Simulation summary

crystal; space group; system; theory; remark; result; experiment
PbSc2ZrO6; R32; -; PET-OMAD-S (machine-learned potential); -; volume per atom 12.6 Å³ per atom; -
KLaO₂; R-3m; biaxially strained by +2.4% in the (10-10) plane; PET-OMat-S+D3(BJ) (machine-learned potential); without LO-TO splitting; maximum zone-center phonon frequency (no LO-TO splitting) 405 cm^-1; -
AlIn₂N₄Sc; Fmmm; -; r2SCAN+D3(BJ)-ATM; -; formation enthalpy -0.79 eV atom⁻¹; -
α-lithium aluminium oxide; -; -1.5% strain applied along the [0001] axis; PBEsol; -; "E_strain 1.335 meV per atom; uniaxial normal stress (compression negative) -3.635 GPa"; -
Br₆Cs₂PbSn; Fm-3m; +1.6% axial strain along [001] at fixed cross-section; revTPSS; -; calculated smallest valence-to-conduction band gap at the same k-point 1.140 eV; -
AlGa₃O₆; Cm; -; GLLB-SC; doubtful; hole conductivity effective mass (directional harmonic mean) 3.760 m_e; -
In₂N₄ScY; R-3m; -3% strain applied along the [11-20] axis; r2SCAN; -; "lowest zone-centre optic mode frequency (negative when imaginary) 81.17 cm^-1; average ε∞ 7.963; direction-averaged n(0) 2.822"; -
h-magnesium monoxide; P6₃/mmc; initial space group P63/mmc; SevenNet-l3i5 (machine-learned potential); -; volume per atom 11.4 Å³ per atom; MgO (Fm-3m): volume 9.35 Å³/atom (300 K, diffraction)
Ag2S; Fm-3m; -; PBE+D3(BJ); without LO-TO splitting; maximum zone-center phonon frequency (no LO-TO splitting) 87 cm^-1; -
O₆Pb₂ScTa; Amm2; -; LAK; -; formation enthalpy -2.73 eV atom⁻¹; -
WSTe; R3m; at 4 GPa; PBE+D3(BJ); -; ε(0) 17.4; -
Ge₂Si₂WZr; Amm2; in the unit cell of WMoGe₂Si₂; PBE; -; "average nearest-neighbour interatomic distance 2.656 angstrom; ⟨d⟩ from the Zr site to its 10 NNs 2.689 angstrom"; -